Computed values

rock-salt YbSe (space group Fm-3m); RPBE; incompressibility: 43 GPa; vs measured: bulk modulus = 61 GPa
WB4 (space group P63/mmc); rev-vdW-DF2; incompressibility: 297 GPa; vs measured: WB4 (hexagonal hP10, P63/mmc): bulk modulus = 262.5 GPa (single crystal, 295 K, single-crystal X-ray diffraction under pressure to 54 GPa)
NiO (space group Fm-3m); PBE0; incompressibility: 213 GPa; vs measured: bulk modulus = 189 GPa
NaCrSi2O6 (space group C2/c); BLYP; incompressibility: 115 GPa; vs measured: bulk modulus = 134 GPa (with a fitted pressure derivative of 2.0, by high-pressure x-ray diffraction, on a single crystal)
C15 ZrCr2 (space group Fd-3m); revTPSS; incompressibility: 196 GPa; vs measured: bulk modulus = 162 GPa (C15)
CsMnBr3 (space group P63/mmc); SCAN; incompressibility: 16 GPa
AuIn2 (space group Fm-3m); rVV10; incompressibility: 50 GPa
cubic Laves phase MgCu2; PET-OMat, Reuss's bound at 300 K, on a structure that the potential relaxed and DFT didn't; incompressibility: 84 GPa; vs measured: bulk modulus = 88 GPa (single crystal, 300 K, adiabatic, from single-crystal elastic constants)
zinc-blende BP; r²SCAN, Reuss's bound at 300 K; incompressibility: 165 GPa; vs measured: bulk modulus = 173 GPa
Lu2O3 (space group Ia-3); r²SCAN0; incompressibility: 169 GPa; vs measured: bulk modulus = 139 GPa (293 K)
rock-salt EuS (space group Fm-3m); BLYP; incompressibility: 45 GPa; vs measured: bulk modulus = 60 GPa
YbTe (space group Fm-3m); r2SCAN; incompressibility: 42 GPa; vs measured: bulk modulus = 46 GPa (powder, high-pressure X-ray diffraction)
Bi12TiO20 (space group I23); MS2; incompressibility: 60 GPa
pyrite-type MnS2; LDA; incompressibility: 176 GPa; vs measured: bulk modulus = 76 GPa (hauerite, powder, isothermal, static compression)
PbAlO(BO3) (space group Pnma); MS2; incompressibility: 85 GPa
BaMnF4 (space group Cmc21); MS2; incompressibility: 57 GPa
α-As; rVV10, Reuss's bound, as under hydrostatic pressure; incompressibility: 32 GPa; vs measured: bulk modulus = 41.2 GPa (single crystal, single-crystal X-ray diffraction in helium at room temperature)
zinc-blende CdS; r²SCAN+rVV10; incompressibility: 63 GPa; vs measured: CdS (hexagonal, P63mc): bulk modulus = 59 GPa (polycrystal, 293 K)
wulfenite (PbMoO4), geometry optimized with r2SCAN; RPA; incompressibility: 73 GPa; vs measured: bulk modulus = 64 GPa (scheelite type, high-pressure unit-cell compression)
skutterudite CoAs3 (space group Im-3); B3LYP; incompressibility: 104 GPa; vs measured: bulk modulus = 101 GPa (skutterudite)
Na2Mg(CO3)2 (space group R-3); r²SCAN+D4; incompressibility: 78 GPa; vs measured: bulk modulus = 71.1 GPa (single crystal, synchrotron single-crystal XRD in a diamond-anvil cell to 13.7 GPa)
magnesite (MgCO3) (space group R-3c); vdW-DF3-opt2, Reuss's bound, as under hydrostatic pressure; incompressibility: 108 GPa; vs measured: bulk modulus = 107 GPa (calcite structure, powder, 300 K, high-pressure energy-dispersive XRD)
α-Ti (space group P63/mmc), geometry optimized with r2SCAN; RPA; incompressibility: 113 GPa; vs measured: bulk modulus = 105 GPa
AlSb; PET-MAD, Reuss's bound at 300 K, on a structure that the potential relaxed and DFT didn't; incompressibility: 50 GPa; vs measured: bulk modulus = 58.2 GPa
CeNiC2 (space group Amm2); RPBE; incompressibility: 126 GPa
LiSrAlF6 (LiSAF); r²SCAN+D4; incompressibility: 67 GPa
rock-salt MgS (space group Fm-3m); LDA; incompressibility: 83 GPa; vs measured: bulk modulus = 78.9 GPa (powder, high-pressure equation of state)
Ti2InC (space group P63/mmc); PBE+D3; incompressibility: 141 GPa; vs measured: bulk modulus = 148 GPa (MAX phase)
rock-salt YbAs; BEEF-vdW; incompressibility: 52 GPa; vs measured: bulk modulus = 85 GPa (295 K, synchrotron powder X-ray diffraction under pressure)
CeSn3 (space group Pm-3m); LDA; incompressibility: 76 GPa; vs measured: bulk modulus = 54 GPa
half-Heusler HfCoSb (space group F-43m); r²SCAN+rVV10; incompressibility: 157 GPa
rock-salt TaC; r2SCAN; incompressibility: 341 GPa; vs measured: bulk modulus = 330 GPa